Calculated properties

ScInS3 (P21/m) / HSE06+D3 / calculated E_g: 2.82 eV
LaO2(100) slab (P-1), 8.8 Å thick film / r2SCAN meta-GGA / surface energy: 0.75 J m-2
Ca2Rh4InSb3 (P-4m2), V_Sb^× (4-fold site), calculated in a cell of 30 atoms / DFT (PBEsol) / D(E) averaged from about 0.4 eV below to about 0.4 eV above E_F: 0.583 states/eV per atom
Na2PbMnCl6 (R3), Cr_Mn, 1 out of 4 / r2SCAN meta-GGA / total magnetic moment per cell: 19 μB / largest local magnetic moment (spin contribution): 4.567 μB
Fe4Pt2Pd2GaSi2Ge (I4mm) / PBEsol+DMFT / calculated E_g: 0.00 eV
Ir2PtGe4 (C2/m) / r2SCAN meta-GGA / formation energy per atom: -0.33 eV per atom
Ba2SrAg2 (P4/mbm), V_Ag^×, 30-site supercell, all Δμ = 0 relative to the elemental phases / r2SCAN+SOC (remark: doubtful: it includes the strain energy of another functional's geometry) / E_f: 0.76 eV
Mg2Hf2Pt3 (R3m), Ag substituting for Mg (13-fold site), 1 in 8 / r2SCAN-L (remark: doubtful: it includes the strain energy of another functional's geometry) / energy of substitution: 1.12 eV
palladium phosphide sulfide(001) slab (P213), 11.6 Å thick film / DFT (PBEsol) / ionization potential: 5.16 eV
orthorhombic MgSiN2 (Pna21), Se substituting for N (site 2 of 2), 6.25% Se / HSE06 hybrid DFT / calculated maximum bandgap in the neighbourhood of the Fermi energy: 2.832 eV / calculated electronic gap between occupied and empty levels: 1.461 eV / total magnetic moment per cell: 1 μB / largest local magnetic moment (spin contribution): 0.085 μB [measured: undoped MgSiN2 (Pna21): band gap = 5.6 eV (X-ray emission and absorption)]
Ta2SnO6(010) slab (C2/m), 7.7 Å thick film / r2SCAN meta-GGA / ionization potential: 5.77 eV
zirconium tritelluride (P21/m) / r2SCAN+D3(BJ) / lattice parameter a: 5.900 Å / lattice parameter b: 3.921 Å / c-axis length: 10.21 Å [measured: a = 5.89, b = 3.93, c = 10.09 Å (monoclinic ZrTe3 chain structure, on the paper's own axes)]